Simulation summary

| Formula | Space group | Case | Method | Remark | Result | expt. |
|---|---|---|---|---|---|---|
| VAu₄ | #87 | - | DFT (PBEsol) | not the ground state | DOS within ~0.2 eV of E_F 0.867 states/eV per atom; spin polarization near E_F 72.25 %; largest local magnetic moment (spin contribution) 1.715 μB | ordered moment = 1 μB (for V, pulsed-field magnetization) |
| LaAg₂Ga₂ | #139 | - | WC | - | DOS within ~0.2 eV of E_F 0.571 states/eV per atom | - |
| LaIn₂Ge₂ | #164 | - | DFT (PBEsol) | - | DOS within ~0.2 eV of E_F 0.419 states/eV per atom; intraband plasma frequency ω_p (isotropic average) 3.595 eV; basal-plane Drude plasma energy ħω_p 4.257 eV; intraband plasma frequency ω_p (E ∥ c) 1.591 eV; direction-averaged ρλ 22.91 10⁻¹⁶ Ω m²; ρ_0λ within the basal plane 17.03 10⁻¹⁶ Ω m² | - |
| PdO₂F | #20 | on the lattice of NiO2F | HSE06 hybrid DFT | - | DOS within ~0.2 eV of E_F 0.258 states/eV per atom | - |